Calculated properties

formula	space group	system	theory	theoretical electronic band gap [eV]	measured
sodium silver oxide (NaAgO2)	C2/m	-	PBEsol	0.7	-
cadmium mercury zinc telluride (Cd3HgZnTe5)	Cm	-	HSE06	1.3	-
ordered Mg0.5Zn0.5Se	R3m	-	LAK	2.5	-
lanthanum gallium aluminum oxide (La2GaAlO6)	R-3	-	HSEsol	5.9	-
tantalum oxide (Ta2O5)	I4/mmm	-	r2SCAN	2.1	Ta2O5 (phase not stated): band gap 3.9 eV
indium sulfide (InS)	-	nanosheet, -0.5% equibiaxial in-plane strain	rSCAN	2.3	-
NiO	R-3m	-	r2SCANh	4.0	band gap 4.0 eV (powder, O K-edge x-ray emission and absorption)
HfSnSe2Te2	P3m1	in the HfPtSe2Te2 lattice	rVV10	0.0	-